TM predicts that InTe (Fm-3m) (+1.2% biaxial strain in the (111) plane) has an atomic volume of 29.3 Å³ per atom. Measurements on unstrained InTe (Fm-3m) find a volume of 29.22 Å³/atom (diffraction).
r²SCAN predicts that InB4PSbAs3 (P1) has an atomic volume of 16.4 Å³ per atom.
PET-OMAD-S (machine-learned potential) gives Sc3GaAl2N6 (P-3m1) an atomic volume of 9.9 Å³ per atom.
SCAN+rVV10 gives NaIrS2 (R-3m) an atomic volume of 17.2 Å³ per atom.
PET-OMat-S (machine-learned potential) gives Be3Zn2Se2Te3 (R3m) an atomic volume of 23.2 Å³ per atom.
SevenNet-l3i5 (machine-learned potential) predicts that SnGe2Si2 (R3m) has an atomic volume of 24.4 Å³ per atom.
r2SCAN+rVV10 gives Sr2ScSbO6 (I4/m) (-0.8% biaxial strain in the (110) plane) an atomic volume of 12.8 Å³ per atom.
HSE06 gives KCoO2 (P4/nmm) (-1% biaxial strain in the (001) plane) (remark: not the ground state) an atomic volume of 14.3 Å³ per atom. Experimentally, unstrained KCoO2 (P4/nmm) has a volume of 14.36 Å³/atom (diffraction).
PBEsol gives MnNi2Ga (Fm-3m) an atomic volume of 11.6 Å³ per atom.
PBEsol gives Sc2InGaN4 (P2/m) (+1.6% biaxial strain in the (001) plane) an atomic volume of 11.4 Å³ per atom.
r²SCAN predicts that IrPdCuAl (F-43m) (-1% uniaxial strain along [110]) has an atomic volume of 13.3 Å³ per atom.
r2SCAN+D3(BJ) predicts that HfTe2 (P63mc) has an atomic volume of 31.3 Å³ per atom.